Computed values

GFN1-xTB (tight binding) gives GeSi2N4 (Pm) (-1.6% uniaxial strain along [001]) a calculated smallest direct gap of 4.124 eV.
GW (G0W0 from LDA) gives AlBN2 (P-6m2) a calculated smallest direct gap of 3.919 eV.
TPSS gives chalcopyrite MgSiN2 (I-42d) (+2% uniaxial strain along [110]) a calculated smallest direct gap of 3.773 eV. Experiment gives MgSiN2 (Pna21) a smallest direct gap of 6.35 eV (film, optical transmittance).
WC predicts that hexagonal CdTe (P6_3mc) has a calculated smallest direct gap of 0.684 eV. In the lab, CdTe (P63mc) shows a band gap of 1.47 eV (film, UV-Vis absorption).
PBE predicts that a 2D sheet of WSeTe has a calculated smallest direct gap of 1.131 eV.
HSE03 gives Cs2SnBrClI4 (I4mm) (+3% biaxial strain in the (001) plane, other dimensions held) a calculated smallest direct gap of 1.364 eV.
HSE06@PBE gives BaCaOS (Cmcm) a calculated smallest direct gap of 3.233 eV.
HSE06 gives In2ZnF4 (I4/mmm) a calculated smallest direct gap of 3.533 eV.
HSE06 gives Li2Te (Fm-3m) (at 4 GPa) a calculated smallest direct gap of 4.623 eV.
PBEsol predicts that Cs2CuAlCl6 (Fm-3m) has a calculated smallest direct gap of 0.636 eV.
r²SCAN predicts that Al3AsSb2 (P3m1) has a calculated smallest direct gap of 0.736 eV.
PBEsol gives Y3CCl5 (P-62m) a calculated smallest direct gap of 0.936 eV.
HSE06 gives rock-salt CsI a calculated smallest direct gap of 4.890 eV. Experiment gives CsI (Pm-3m) a band gap of 6.14 eV (at 9 K, by three-photon spectroscopy, on a single crystal).
HSE06@PBE gives Ga2Al2P3As (Pm) (+3.6% biaxial strain in the (100) plane, other dimensions held) a calculated smallest direct gap of 1.720 eV.
HSEsol gives Mg6SSe3Te2 (P3m1) a calculated smallest direct gap of 2.356 eV.
HSEsol predicts that LaScO3 (P3m1) (on the lattice of LaLuO3) has a calculated smallest direct gap of 4.182 eV. When unstrained LaScO3 (Pnma) is measured, the band gap is 6.0 eV (onset of optical conductivity).
PBEsol gives HfZrTi2O8 (Pmmm) a calculated smallest direct gap of 1.855 eV.
GW (G0W0 from PBE) predicts that AlF3 (Pm-3m) has a calculated smallest direct gap of 13.35 eV. In experiments on AlF3 (R-3c), the band gap is 11.0 eV (approximate value).
PBE predicts that GeSi3O8 (P-4m2) (at 6 GPa) has a calculated smallest direct gap of 5.000 eV.
B3LYP predicts that La2YLuO6 (P3m1) (-3% biaxial strain in the (0001) plane, other dimensions held) has a calculated smallest direct gap of 5.544 eV.
HSE06@PBE gives sinoite (Si2N2O) (+2% uniaxial strain along [100]) a calculated smallest direct gap of 6.204 eV.
HSE06@PBE predicts that HAuO2 (Pmn2_1) has a calculated smallest direct gap of 3.466 eV.
LDA gives wurtzite ZnS (P6_3mc) a calculated smallest direct gap of 2.193 eV. Experiment gives it a band gap of 3.91 eV (2H, 2 K, gap at Gamma).
rSCAN gives YCl3 (P6_3/m) (at 2 GPa) a calculated smallest direct gap of 4.673 eV.
PBE0@PBE predicts that Cd6Se5Te (Cm) (+2.25% biaxial strain in the (010) plane) has a calculated smallest direct gap of 1.528 eV.
GW (G0W0 from PBE) predicts that MgZnPI (P3m1) has a calculated smallest direct gap of 1.955 eV.
PBE0@PBE predicts that beta-tridymite SiO2 (+2.4% biaxial strain in the (0001) plane) has a calculated smallest direct gap of 7.730 eV. Experimentally, unstrained SiO2 (P42/mnm) has an optical gap of 8.75 eV (single crystal, 290 K, optical absorption threshold).
HSE06@PBE predicts that CaWO4 (I4_1/a) (-2% biaxial strain in the (001) plane) has a calculated smallest direct gap of 5.839 eV.
HSE06@PBE gives SiC (P3m1) (+3% uniaxial strain along [0001]) a calculated smallest direct gap of 3.908 eV. When unstrained SiC (cubic, F-43m) is measured, the smallest direct gap is 6.0 eV (300 K).
r2SCAN+D3(BJ)-ATM gives zinc-blende BP (F-43m) (+1.5% biaxial strain in the (001) plane) a calculated smallest direct gap of 3.353 eV. Measurements on BP (F-43m) find a smallest direct gap of 4.25 eV (film, photo- and electroreflectance).
GW (G0W0 from PBE) gives Zn2HfGeO6 (R3) a calculated smallest direct gap of 4.805 eV.
PBEsol0 predicts that Mg2TiHfO6 (R3) has a calculated smallest direct gap of 6.323 eV.